Simulation summary

With HSE06 hybrid DFT, we obtain for the (10-10) facet of scandium aluminum nitride (ScAlN2) [R-3m] (3.5 Å thick film) a calculated smallest direct gap of 2.712 eV. With DFT (PBEsol), we obtain for a free-standing 2D crystal of magnesium aluminum hydride an electron affinity of 3.26 eV. With r2SCAN meta-GGA, we obtain for substitutional sulfur on the arsenic site in Al3 As1 In1 P1 Sb2 [Pmm2] (on 1 of 4 sublattice sites) a calculated widest gap near the Fermi level of 0.675 eV and a calculated gap between filled and empty levels of 0.000 eV. Calculations on MnFe2Ni intermetallic [P4/mmm] with DFT (PBEsol) yield a net magnetic moment of 0.00 μB/atom. With r2SCAN+D3(BJ), we obtain for a sheet of InSbSe3 [C2/m] (2 layers) a mean distance to the nearest neighbour of 2.751 Å, a height between the outermost atoms of 16.23 Å and a mean spacing of the layers of 9.537 Å. With r2SCAN meta-GGA, we obtain for substitutional silver on the palladium site in hexagonal palladium monotelluride (on 1 of 16 sublattice sites) a density of states within about 0.4 eV of the Fermi level of 0.499 states/eV per atom. Calculations on the (11-20) surface of MgBe2As2 [P-3m1] (3.8 Å film) with r2SCAN meta-GGA yield an ionization energy of 5.54 eV. Calculations on a neutral copper vacancy in silver copper sulfide [Cmcm] (24-atom cell, chemical potentials of the pure elements) with r2SCAN meta-GGA yield a formation energy of 0.29 eV. With PET-OMAD-S (machine-learned potential), we obtain for a neutral Sn-on-S antisite in SnS2 [Fd-3m] (24-atom cell, S-rich) a formation energy of 2.54 eV. Calculations on a sheet of In3AlGa2Se4Te2 with PBE0@PBE yield a calculated band gap of 2.83 eV. With DFT (PBE), we obtain for a neutral Mo vacancy in MoAl5 [R-3c] (48-atom cell, Al-rich) a formation energy of 1.45 eV. With DFT (PBEsol), we obtain for Hf2 O18 Pb1 Si6 Sr1 [P312] a volume of 13.6 Å³/atom. With HSEsol, we obtain for the (11-20) facet of aluminum copper indium oxide (AlCu2InO4) [P-3m1] (6.2 Å thick film) a calculated band gap of 1.68 eV. Calculations on Ir3RuSe8 [R-3] with DFT (PBEsol) yield an energy of mixing from RuSe2 and IrSe2 in the Pa-3 structure of 1.584 meV/atom. With HSE06 hybrid DFT, we obtain for a sheet of In2SeS [R3m] (2 layers) a calculated band gap of 2.05 eV. With PET-OMat-S (machine-learned potential), we obtain for CoNiCu intermetallic [P3m1] a volume of 11.1 Å³/atom. Calculations on the monoclinic InGaO3 (1 0 0) surface (6.3 Å thick film) with DFT (PBEsol) yield a mean distance to the nearest neighbour of 1.914 Å, a distance between the film's outermost nuclei of 4.288 Å and a shortest distance between two atoms of 1.852 Å. Calculations on hcp Al [P63/mmc] with AM05 yield a volume of 16.2 Å³/atom. In the lab, Al (Fm-3m) shows a volume of 16.60 Å³/atom (diffraction). Calculations on a neutral sulfur vacancy in a sheet of S1 Se1 Sn1 (periodic cell with 36 atoms) with DFT (PBE) yield a height between the outermost atoms of 3.523 Å, a mean outward shift of the defect site's first shell of neighbours of 0.150 Å and a largest shift of a host atom of 0.554 Å. With DFT (PBE), we obtain for a (001) surface slab of titanium disilicide (thickness ≈ 8 Å, Zr substituted for the outermost Ti) a density of states within about 0.2 eV of the Fermi level of 0.562 states/eV per atom. With PET-OMAD-S (machine-learned potential), we obtain for Al1 As4 Ga1 In8 P6 [P1] a shear modulus (Hill average) of 29.57 GPa, a Young's modulus (Hill average) of 76.55 GPa, a highest zone-centre vibration of the computed cell of 364.5 cm⁻¹, an energy of mixing from In4GaP3As2 and In4AlP3As2 in the Cm structure of 0.205 meV/atom, a Poisson's ratio (Hill average) of 0.294 and a Vickers hardness (empirical estimate) of 4.465 GPa. With PET-OMAD-S (machine-learned potential), we obtain for the tantalum metal (1 1 1) surface [Im-3m] (4.7 Å thick film) a surface energy of 3.02 J/m2. When Ta (bcc, Im-3m) is measured, the mean surface energy is 2.8 J/m². With DFT (PBEsol), we obtain for neutral bismuth on the indium site in bismuth indate [R32] (periodic cell with 30 atoms) a calculated widest gap near the Fermi level of 1.900 eV and a calculated gap between filled and empty levels of 1.900 eV. With r2SCAN meta-GGA, we obtain for the Al2 As1 P1 (11-20) surface [R3m] (5.9 Å thick film) (remark: doubtful: it includes the strain energy of another functional's geometry) a surface energy of 1.00 J/m2. With PET-MAD-S 1.6 (machine-learned potential), we obtain for the thorium diantimonide (1 0 0) surface [P4/nmm] (6.5 Å thick film) a surface energy of 1.18 J/m2. With DFT (PBEsol), we obtain for the magnesia (1 1 0) surface [Fm-3m] (10.4 Å thick film) a surface energy of 2.33 J/m2. Experimentally, MgO (Fm-3m) has a mean surface energy of 1.2 J/m² (298 K). Calculations on substitutional vanadium on the molybdenum site in rhenium molybdenum oxide (ReMoO6) [P4mm] (on 1 of 4 sublattice sites) with PET-OMAD-S (machine-learned potential) yield a substitution energy of -0.28 eV. Calculations on the (110) surface of AlN [F-43m] (13.9 Å film) with HSE06 hybrid DFT yield a calculated smallest direct gap of 4.101 eV. Experiment gives AlN (F-43m) a smallest direct gap of 5.93 eV (film, spectroscopic ellipsometry). Calculations on substitutional indium on the niobium site in Mo1 Nb1 S2 Se2 [P-6m2] (on 1 of 4 sublattice sites) with r2SCAN+rVV10 yield a density of states within about 0.4 eV of the Fermi level of 0.273 states/eV per atom. With MACE-MPA-0 (machine-learned potential), we obtain for the neutral sulfur self-interstitial in beta-sodium disulfide [P63/mmc] (Na-rich chemical potentials, 32 atoms per supercell, biaxial ε_∥ = +1% in (0001)) a formation energy of 2.44 eV. With r2SCAN meta-GGA, we obtain for tantalum disilicide [P3212] a density of states within about 0.4 eV of the Fermi level of 0.283 states/eV per atom. Calculations on VPBr [P63mc] with PBE+D3(BJ) yield a formation energy of -0.43 eV/atom.